DFT results

According to HSE12s, tetragonal BaLaIr2Ge2 (space group P4mm, No. 99) (remark: doubtful: it relaxed to a cell whose proportions differ from the given one's by over 8%) has a volume of 25.6 Å³/atom.
According to r2SCAN, tetragonal Ag2LiAsSe4 (space group I-4, No. 82) has a volume of 25.2 Å³/atom.
According to HSE06, rhombohedral Au2AgZn (space group R-3m, No. 166) has a volume of 17.0 Å³/atom.
At the optB88-vdW level, tetragonal VNO (space group I4_1md, No. 109) shows a volume of 11.1 Å³/atom.
At the GAM level, orthorhombic CdHg3STe3 (space group Amm2, No. 38) (+1.6% isotropic strain within the (001) plane) shows a volume of 36.6 Å³/atom.
At the SG4 level, rhombohedral SnGe3S2Se2 (space group R3m, No. 160) shows a volume of 21.2 Å³/atom.
According to PBEsol, delafossite PdCoO2 (space group R-3m) (+1.5% uniaxial strain along [0001]) has a volume of 10.1 Å³/atom.
When LiAuF4 (C2/c) is measured, the volume is 12.22 Å³/atom (diffraction). According to SevenNet-l3i5 (machine-learned potential), monoclinic lithium tetrafluoroaurate (space group C2/m, No. 12) has a volume of 13.7 Å³/atom.
According to r²SCAN+SOC, monoclinic Sr2Zn3CdGe2Si2 (space group C2, No. 5) has a volume of 20.5 Å³/atom.
At the r2SCAN level, trigonal CsKSbF6 (space group P3m1, No. 156) shows a volume of 17.7 Å³/atom.
According to SevenNet-0 (machine-learned potential), monoclinic Nb10PbSi (space group C2/m, No. 12) has a volume of 18.3 Å³/atom.
At the PET-MAD-S 1.6 (machine-learned potential) level, rhombohedral Mg2Zn5O7 (space group R3m, No. 160) shows a volume of 11.8 Å³/atom.
According to PET-OMat-S (machine-learned potential), orthorhombic CdHg4STe4 (space group Imm2, No. 44) has a volume of 34.6 Å³/atom.
When ScVO4 (I41/amd) is measured, the volume is 11.79 Å³/atom (296 K, diffraction). At the r2SCAN level, scheelite-type ScVO4 (space group I41/a) shows a volume of 10.4 Å³/atom.
According to r²SCAN+D3(BJ), Hf2SnPtSe8 (space group P2/m) (+2.4% uniaxial strain along [100]) has a volume of 25.0 Å³/atom.
At the AM05 level, tetragonal Ag2TeI4 (space group I4/m, No. 87) (+1.6% isotropic strain within the (100) plane) shows a volume of 41.5 Å³/atom.
At the SevenNet-0 (machine-learned potential) level, tetragonal Ga2AlN3 (space group I-4m2, No. 119) shows a volume of 11.3 Å³/atom.
At the r²SCAN+D3(BJ) level, BiGaWO6 (space group P312) shows a volume of 12.6 Å³/atom.
At the optB88-vdW level, rhombohedral H6O2ICl (space group R3m, No. 160) (-3% isotropic strain within the (0001) plane) (remark: doubtful: it relaxed to a cell whose proportions differ from the given one's by over 8%) shows a volume of 12.9 Å³/atom.
At the r2SCAN level, orthorhombic Sc2FeRuIn2 (space group Amm2, No. 38) (remark: doubtful: a missing or small moment may come from starting with too little spin, or none) shows a volume of 17.7 Å³/atom.
At the r2SCAN level, CaAgCl3 (space group P-31m) shows a volume of 26.5 Å³/atom.
At the PET-MAD-S 1.6 (machine-learned potential) level, tetragonal FrCdICl2 (space group P4/mmm, No. 123) shows a volume of 33.9 Å³/atom.
At the HSEsol level, rhombohedral PdAl (space group R-3m, No. 166) shows a volume of 13.9 Å³/atom.
As measured, unstrained SiS2 (I-42d) has a volume of 21.34 Å³/atom (diffraction). At the PET-OMAD-S+D3(BJ) (machine-learned potential) level, CdI2-type SiS2 (space group P-3m1) (+2.25% uniaxial strain along [11-20]) shows a volume of 17.0 Å³/atom.